## B1 LaTe
r²SCAN results
electron-phonon coupling constant λ: 0.497
electrons' mean free path at 300 K: 4.873 nm

## MgZnO2 (space group P-4m2), +1% biaxial strain in the (100) plane
GGA-PBEsol results
Poisson's ratio (Hill average): 0.348
longitudinal speed of sound in a polycrystal: 6.592 km/s
transverse speed of sound in a polycrystal: 3.183 km/s
elastic Debye temperature: 465.9 K

## AgSn3 (space group P-6m2)
GGA-PBEsol results
elastic constant C33: 102.2 GPa
elastic constant C44: 9.70 GPa
Drude plasma energy (mean over directions): 7.736 eV
Drude plasma energy (in the basal plane): 8.330 eV
Drude plasma energy (along c): 6.385 eV
resistivity times mean free path, ρλ (mean over directions): 9.597 10⁻¹⁶ Ω m²

## InGaP2 (space group P3m1), +2.4% uniaxial strain along [0001]
GGA-PBEsol results
elastic constant C33: 149.9 GPa
elastic constant C44: 31.96 GPa
energy relative to the unstrained cell: 5.521 meV/atom
uniaxial stress, positive in tension: 3.424 GPa
Poisson's ratio (Hill average): 0.257
longitudinal speed of sound in a polycrystal: 5.205 km/s

## NaCl-type LaS, under biaxial strain of -1.6% in the (001) plane
PET-OMat-S (machine-learned potential) results
energy relative to the unstrained cell: 8.440 meV/atom
mean in-plane stress, positive in tension: -3.495 GPa

## α-B6O, under biaxial strain of -3% in the (0001) plane
GGA-PBEsol results
energy relative to the unstrained cell: 31.19 meV/atom
mean in-plane stress, positive in tension: -23.62 GPa

## ordered Cs0.5K0.5HF2 (space group No. 97)
LDA results
mean electron mass: 0.51 electron masses

## B2 NiAl, at a pressure of 2.5 GPa
GGA-PBE results
volume: 12.0 Å³ per atom
measured: NiAl (Pm-3m) at ambient pressure: volume = 11.96 Å³/atom (diffraction)

## rock-salt ZnO (space group Fm-3m)
SCAN results
volume: 9.7 Å³ per atom
measured: ZnO (P63mc): volume = 11.90 Å³/atom (293 K, diffraction)

## Ba2MgWS6 (space group No. 225)
GGA-PBEsol results
volume: 22.5 Å³ per atom

## NbW (space group No. 221), superlattice period 1 + 1
r²SCAN results
density of states within about 0.4 eV of the Fermi level: 0.632 states/eV per atom
Drude plasma energy (mean over directions): 8.208 eV
resistivity times mean free path, ρλ (mean over directions): 6.936 10⁻¹⁶ Ω m²

## zinc blende BN, under biaxial strain of -0.5% in the (111) plane
GW (G0W0 from PBE) results
calculated smallest direct gap: 10.99 eV
measured: BN (hexagonal (h-BN), P63/mmc): smallest direct gap = 6.45 eV (film, doped, 300 K, photocurrent excitation spectroscopy)